{"compound": "trigonal Cd2Mg2SSe3", "space_group": "No. 156", "method": "PET-OMAD-S (machine-learned potential)", "bulk modulus B_0 [GPa]": 51}
{"compound": "tetragonal intermetallic Ca3Ag2Al", "space_group": "No. 123", "method": "PET-OMat-S (machine-learned potential)", "bulk modulus B_0 [GPa]": 37}
{"compound": "monoclinic magnesium tin cadmium telluride (MgSn2CdTe4)", "space_group": "No. 10", "method": "PET-MAD-S 1.6 (machine-learned potential)", "bulk modulus B_0 [GPa]": 42}
{"compound": "trigonal AlAsSiS", "space_group": "No. 156", "method": "PBEsol+D3(BJ)", "bulk modulus B_0 [GPa]": 42}
{"compound": "cubic ScB3N4", "space_group": "No. 215", "method": "PET-MAD-S 1.6 (machine-learned potential)", "bulk modulus B_0 [GPa]": 255}
{"compound": "tetragonal intermetallic V6WFe", "space_group": "No. 123", "method": "SevenNet-l3i5 (machine-learned potential)", "bulk modulus B_0 [GPa]": 192}
{"compound": "monoclinic intermetallic Ru2Co3Pd2", "space_group": "No. 12", "method": "MACE-MPA-0 (machine-learned potential)", "bulk modulus B_0 [GPa]": 196}
{"compound": "orthorhombic intermetallic AgZn5", "space_group": "No. 65", "method": "PET-OMat-S (machine-learned potential)", "bulk modulus B_0 [GPa]": 72}
{"compound": "trigonal cesium potassium sodium phosphide (CsKNaP)", "space_group": "No. 164", "method": "DFT (PBEsol)", "bulk modulus B_0 [GPa]": 10}
{"compound": "tetragonal intermetallic MgTaAg6", "space_group": "No. 123", "method": "DFT (PBEsol)", "bulk modulus B_0 [GPa]": 116}
{"compound": "rhombohedral Sc2SbSe", "space_group": "No. 166", "method": "MACE-MPA-0 (machine-learned potential)", "bulk modulus B_0 [GPa]": 65}
{"compound": "tetragonal intermetallic YFeIn5", "space_group": "No. 123", "method": "PET-OMat-S (machine-learned potential)", "remark": "not the ground state", "bulk modulus B_0 [GPa]": 48}
{"compound": "HfTiMn3Ge4", "space_group": "Fmm2", "method": "MACE-MPA-0 (machine-learned potential)", "bulk modulus B_0 [GPa]": 126}
{"compound": "tetragonal intermetallic Mn2Fe3Ni2", "space_group": "No. 107", "method": "MACE-MPA-0 (machine-learned potential)", "bulk modulus B_0 [GPa]": 157}
{"compound": "cubic lithium lead bromide (LiPbBr3)", "space_group": "No. 221", "method": "PET-MAD-S 1.6 (machine-learned potential)", "bulk modulus B_0 [GPa]": 20}
{"compound": "LaOs2Zn2C", "space_group": "P4/mmm", "method": "r2SCAN meta-GGA", "bulk modulus B_0 [GPa]": 175}
{"compound": "tetragonal intermetallic ScTiPd6", "space_group": "No. 123", "method": "PET-OMat-S (machine-learned potential)", "bulk modulus B_0 [GPa]": 157}
{"compound": "tetragonal Ba5Bi2OSe", "space_group": "No. 123", "method": "SevenNet-0+D3(BJ) (machine-learned potential)", "bulk modulus B_0 [GPa]": 31}
{"compound": "tetragonal lutetium scandium indium nitride (Lu2ScInN)", "space_group": "No. 123", "method": "r2SCAN meta-GGA", "bulk modulus B_0 [GPa]": 105}
{"compound": "monoclinic intermetallic Ba3In2Bi4", "space_group": "No. 12", "method": "PET-OMAD-S (machine-learned potential)", "bulk modulus B_0 [GPa]": 24}
{"compound": "PtZn8", "space_group": "I4/mmm", "method": "r2SCAN meta-GGA", "bulk modulus B_0 [GPa]": 114}
{"compound": "Sr4PdAg3", "space_group": "R-3m", "method": "HSE06 hybrid DFT", "bulk modulus B_0 [GPa]": 28}
{"compound": "rock-salt CeS", "lab value": "bulk modulus = 82 GPa", "method": "PET-OMat-S (machine-learned potential)", "bulk modulus B_0 [GPa]": 73}
{"compound": "A15 Nb3Ge", "method": "PET-OMat-S (machine-learned potential)", "bulk modulus B_0 [GPa]": 161}